Simulation summary

AM05 predicts that Sc<sub>2</sub>CuAu (space group P4/mmm, #123) has a cell volume per atom of 17.7 Å^3/atom. r²SCAN predicts that Be (space group P6<sub>3</sub>/mmc, #194) (biaxial ε<sub>∥</sub> = +0.75%, (10-10) plane) has a cell volume per atom of 8.0 Å^3/atom. Measurements on unstrained Be (P63/mmc) find a volume of 8.11 Å³/atom (diffraction). EAM (force field) predicts that CuNiAl<sub>3</sub> (space group P3m1, #156) has a cell volume per atom of 15.9 Å^3/atom. GGA-PBEsol gives Zn<sub>3</sub>In<sub>2</sub> (space group R-3m, #166) a cell volume per atom of 20.0 Å^3/atom. GFN1-xTB (tight binding) gives Cu2IBr (space group P-4m2) a cell volume per atom of 27.1 Å^3/atom. DFT-LDA gives Heusler LuNi2Sn (space group Fm-3m) a cell volume per atom of 15.1 Å^3/atom. In experiments on LuNi2Sn (Fm-3m), the volume is 15.97 Å³/atom (diffraction). MEAM (force field) predicts that 3C-SiC (space group F-43m, #216) has a cell volume per atom of 10.4 Å^3/atom. Measurements on it find a volume of 10.35 Å³/atom (diffraction). GGA-PBEsol predicts that zinc-blende SiGe (space group F-43m, #216) (P = 1.5 GPa) has a cell volume per atom of 21.1 Å^3/atom. PET-OMAD-S (machine-learned potential) gives SnIn<sub>2</sub> (space group Fm-3m, #225) a cell volume per atom of 29.9 Å^3/atom. GGA-PBE predicts that rock-salt TaC (space group Fm-3m) has a cell volume per atom of 11.2 Å^3/atom. In the lab, TaC (Fm-3m) shows a volume of 11.04 Å³/atom (diffraction). PET-MAD-S 1.6 (machine-learned potential) predicts that PtCuAl<sub>2</sub> (space group P3m1, #156) has a cell volume per atom of 14.5 Å^3/atom. DFT-LDA predicts that B3 ZnO has a cell volume per atom of 11.5 Å^3/atom. In the lab, ZnO (P63mc) shows a volume of 11.90 Å³/atom (298 K, diffraction).